Computed values

Task: estimate the r2SCAN+rVV10 result for monoclinic FrAsCl6 (C2/c).
Answer: cell volume per atom 28.4 Å³ per atom

Q: What does r2SCAN+U+rVV10 give for tetragonal Cs3Cr2Br7 (I4/mmm)?
A: The cell volume per atom is 33.0 Å³ per atom.

Q: What does r2SCAN+rVV10 give for orthorhombic SrRhBi2 (Immm)?
A: The cell volume per atom is 27.1 Å³ per atom.

Q: What does DFT (r2SCAN) give for orthorhombic LaNiIn4 (Cmcm)?
A: The cell volume per atom is 23.0 Å³ per atom.
When it is measured, the volume is 22.78 Å³/atom (diffraction).